Crystal & Symmetry & System & Theory & Work function [eV] & experimental value \\
\hline
monoclinic ordered W$_{0.5}$Mo$_{0.5}$Si$_2$ & No. 11 & (010)-oriented surface, slab thickness = 9.0 Å & DFT-PBEsol & 4.38 & - \\
B2 AgSc & No. 221 & (110)-oriented surface, slab thickness = 12.0 Å & DFT-PBE & 3.61 & - \\
monoclinic TaSe$_2$ & No. 12 & freestanding sheet, layer count 1 & DFT-PBE & 4.91 & TaSe2 (P63/mmc): work function = 5.5 eV (film, 4 layers, in-situ ultraviolet photoemission) \\
tetragonal NbTi$_3$N$_4$ & No. 139 & (100)-oriented surface, slab thickness = 4.3 Å & DFT-PBE & 2.69 & - \\